First-principles data

1. orthorhombic InAl<sub>2</sub>PAs<sub>2</sub> (space group Immm, orthorhombic): r²SCAN calculated density 5.086 g/cm^3, average distance from each atom to its closest neighbor 2.609 Å, a-axis length 3.703 Å, lattice parameter b 5.327 Å, c-axis lattice parameter 11.57 Å, average In-site bond length (6 nearest neighbors) 2.767 Å
2. orthorhombic Mg<sub>3</sub>O<sub>2</sub>Se (space group Immm, orthorhombic): r²SCAN calculated density 3.865 g/cm^3, average distance from each atom to its closest neighbor 2.166 Å, a-axis length 3.228 Å, lattice parameter b 4.952 Å, c-axis lattice parameter 9.883 Å, average O-site bond length (6 nearest neighbors) 2.290 Å
3. HgAu5Cu2 (space group I4/mmm): r²SCAN calculated density 16.47 g/cm^3, average distance from each atom to its closest neighbor 2.841 Å, a-axis length 5.681 Å, c-axis lattice parameter 8.201 Å, mean nearest-neighbour (NN) distance of gold for a coordination number of 12 2.860 Å, mean nearest-neighbour (NN) distance of mercury for a coordination number of 12 2.860 Å
4. monoclinic In<sub>2</sub>GaAlP<sub>3</sub>Sb (space group Cm, monoclinic): HSE calculated density 4.493 g/cm^3, average distance from each atom to its closest neighbor 2.474 Å, a-axis length 8.290 Å, lattice parameter b 8.218 Å, c-axis lattice parameter 5.871 Å, angle β between the conventional lattice vectors a and c 90.05 degrees
5. orthorhombic IrCu<sub>3</sub>Al<sub>2</sub> (space group Cmmm, orthorhombic): r²SCAN calculated density 9.382 g/cm^3, average distance from each atom to its closest neighbor 2.552 Å, a-axis length 3.820 Å, lattice parameter b 10.99 Å, c-axis lattice parameter 3.684 Å, average Ir-site bond length (12 nearest neighbors) 2.619 Å
6. cubic HfNiCuIn (space group F-43m, cubic), (001) in-plane biaxial strain of -2%: r²SCAN calculated density 11.27 g/cm^3, average distance from each atom to its closest neighbor 2.711 Å, d<sub>min</sub>(Ni–first shell) 2.711 Å, longest Ni–X distance (X = first-shell neighbor) 2.711 Å, out-of-plane strain normal to (001) 2.799 %
7. tetragonal MoNi (space group P4/mmm, tetragonal): r²SCAN calculated density 9.933 g/cm^3, average distance from each atom to its closest neighbor 2.616 Å, a-axis length 2.616 Å, c-axis lattice parameter 3.779 Å, average Ni-site bond length (12 nearest neighbors) 2.635 Å
8. monoclinic Rh<sub>3</sub>CoGa<sub>2</sub> (space group P2/m, monoclinic): r²SCAN calculated density 10.58 g/cm^3, average distance from each atom to its closest neighbor 2.557 Å, a-axis length 4.198 Å, lattice parameter b 2.983 Å, c-axis lattice parameter 6.696 Å, angle β between the conventional lattice vectors a and c 108.3 degrees
9. monoclinic TaNb<sub>3</sub>CN (space group Cm, monoclinic): r²SCAN calculated density 9.704 g/cm^3, average distance from each atom to its closest neighbor 2.166 Å, a-axis length 10.07 Å, lattice parameter b 3.099 Å, c-axis lattice parameter 5.376 Å, angle β between the conventional lattice vectors a and c 97.83 degrees
10. hexagonal Ir<sub>3</sub>Pd<sub>3</sub>Ge<sub>2</sub>Si (space group P-6, hexagonal): r²SCAN calculated density 13.32 g/cm^3, average distance from each atom to its closest neighbor 2.456 Å, a-axis length 6.351 Å, c-axis lattice parameter 3.816 Å, average Ir-site bond length (12 nearest neighbors) 2.763 Å
11. cubic Ta<sub>2</sub>NbRe (space group Fm-3m, cubic): r²SCAN calculated density 15.76 g/cm^3, average distance from each atom to its closest neighbor 2.799 Å, a-axis length 6.465 Å, average Re-site bond length (8 nearest neighbors) 2.799 Å
12. triclinic AsOF (space group P-1, triclinic): r2SCAN+D3(BJ) calculated density 3.935 g/cm^3, average distance from each atom to its closest neighbor 1.783 Å, d<sub>min</sub>(F–first shell) 1.775 Å, longest F–X distance (X = first-shell neighbor) 1.775 Å
13. rhombohedral MgSnBr<sub>6</sub> (space group R-3, rhombohedral): r²SCAN calculated density 4.473 g/cm^3, average distance from each atom to its closest neighbor 2.649 Å, a-axis length 6.650 Å, c-axis lattice parameter 18.10 Å, average Br-site bond length (2 nearest neighbors) 2.671 Å
14. tetragonal Hf<sub>3</sub>NbC<sub>4</sub> (space group P4/mmm, tetragonal): r²SCAN calculated density 11.56 g/cm^3, average distance from each atom to its closest neighbor 2.273 Å, a-axis length 3.254 Å, c-axis lattice parameter 9.178 Å, average Nb-site bond length (6 nearest neighbors) 2.283 Å
15. triclinic Cu<sub>2</sub>GaAlSeS<sub>3</sub> (space group P1, triclinic): r²SCAN calculated density 4.306 g/cm^3, average distance from each atom to its closest neighbor 2.294 Å, a-axis length 5.374 Å, lattice parameter b 5.385 Å, c-axis lattice parameter 6.524 Å, average Ga-site bond length (4 nearest neighbors) 2.326 Å
16. orthorhombic ordered Ta<sub>1.5</sub>Nb<sub>2.5</sub>Pt (space group Amm2, orthorhombic): r²SCAN calculated density 13.33 g/cm^3, average distance from each atom to its closest neighbor 2.772 Å, a-axis length 3.531 Å, lattice parameter b 4.380 Å, c-axis lattice parameter 22.52 Å, mean nearest-neighbour (NN) distance of niobium for a coordination number of 14 3.046 Å
17. orthorhombic Ta<sub>3</sub>Nb<sub>3</sub>Mo<sub>2</sub>WMn<sub>3</sub> (space group Imm2, orthorhombic): r²SCAN calculated density 12.16 g/cm^3, average distance from each atom to its closest neighbor 2.717 Å, a-axis length 4.446 Å, lattice parameter b 13.33 Å, c-axis lattice parameter 6.281 Å, mean nearest-neighbour (NN) distance of molybdenum for a coordination number of 8 2.718 Å
18. tetragonal CdAl<sub>2</sub>Te<sub>4</sub> (space group P-42m, tetragonal): r²SCAN calculated density 4.880 g/cm^3, average distance from each atom to its closest neighbor 2.677 Å, a-axis length 6.002 Å, c-axis lattice parameter 6.394 Å, average Cd-site bond length (4 nearest neighbors) 2.822 Å; vs measured: CdAl2Te4 (tetragonal): density = 5.1 g/cm³
19. tetragonal LiAgB<sub>2</sub>Se<sub>4</sub> (space group I-4, tetragonal): HSE calculated density 5.106 g/cm^3, average distance from each atom to its closest neighbor 2.207 Å, a-axis length 5.711 Å, c-axis lattice parameter 9.018 Å, average Se-site bond length (2 nearest neighbors) 2.076 Å
20. hexagonal TaPdGe (space group P-6m2, hexagonal): r²SCAN calculated density 12.72 g/cm^3, average distance from each atom to its closest neighbor 2.629 Å, a-axis length 4.328 Å, c-axis lattice parameter 2.896 Å, average Ta-site bond length (14 nearest neighbors) 2.889 Å
21. monoclinic Sn<sub>2</sub>PbSiO<sub>8</sub> (space group C2/m, monoclinic): r²SCAN calculated density 7.349 g/cm^3, average distance from each atom to its closest neighbor 1.908 Å, a-axis length 9.111 Å, lattice parameter b 6.284 Å, c-axis lattice parameter 4.741 Å, angle β between the conventional lattice vectors a and c 90.47 degrees
22. YMn2Ga2 (space group I4/mmm): r²SCAN (remark: not the ground state) calculated density 6.011 g/cm^3, average distance from each atom to its closest neighbor 2.647 Å, a-axis length 4.080 Å, c-axis lattice parameter 11.23 Å, average Ga-site bond length (5 nearest neighbors) 2.554 Å
23. monoclinic MoP<sub>2</sub> (space group C2/m, monoclinic): r²SCAN calculated density 5.970 g/cm^3, average distance from each atom to its closest neighbor 2.391 Å, a-axis length 8.478 Å, lattice parameter b 3.170 Å, c-axis lattice parameter 7.491 Å, angle β between the conventional lattice vectors a and c 119.2 degrees; vs measured: c = 7.472 Å (X-ray diffraction, on the paper's own axes)
24. monoclinic TiSe<sub>3</sub> (space group P2<sub>1</sub>/m, monoclinic): r2SCAN+D3(BJ) calculated density 5.480 g/cm^3, average distance from each atom to its closest neighbor 2.452 Å, a-axis length 5.311 Å, lattice parameter b 3.546 Å, c-axis lattice parameter 9.246 Å, angle β between the conventional lattice vectors a and c 97.69 degrees